First-principles data

Formula & Symmetry & measured & Theory & Cell volume per atom [Å³ per atom] \\
\hline
GaSiBO5 & Pnma & - & r2SCAN meta-GGA & 9.4 \\
AlSiNSeF2 & C2 & - & r²SCAN+rVV10 & 14.9 \\
KLaNiN2 & Cmce & - & r2SCAN meta-GGA & 18.7 \\
monoclinic Cu2TaSrAs3 & P21/c & - & r2SCAN meta-GGA & 22.6 \\
monoclinic Ti2AsF & P21/m & - & r²SCAN+rVV10 & 14.5 \\
tetragonal Cu2WScC & I4/mmm & - & r2SCAN meta-GGA & 13.3 \\
hexagonal FeRbO2 & P-62c & FeRbO2 (Pbca): volume = 16.86 Å³/atom (298 K, diffraction) & r2SCAN meta-GGA & 21.3 \\
CaTa2Ni4 & P4/mmm & - & r2SCAN meta-GGA & 16.8 \\
tetragonal Mn2ZrYC2 & P-4m2 & - & r²SCAN+rVV10 & 15.3 \\
orthorhombic Ga14Cu6Ni12Sc6Ge & Pmm2 & - & r2SCAN meta-GGA & 13.7 \\
LiCa6Ni3O12 & R-3 & - & r2SCAN meta-GGA & 11.1 \\
rhombohedral Mn3Mo4Ti & R-3m & - & r2SCAN meta-GGA & 14.5 \\
LiZn2FeS4 & Pmc21 & - & r2SCAN meta-GGA & 19.7 \\
CrWO3 & R-3 & - & r²SCAN+U & 10.8 \\
tetragonal Co9H5 & I4/mmm & - & r2SCAN meta-GGA & 7.5 \\
triclinic Ga3MnO6 & P-1 & - & r²SCAN+U & 10.8 \\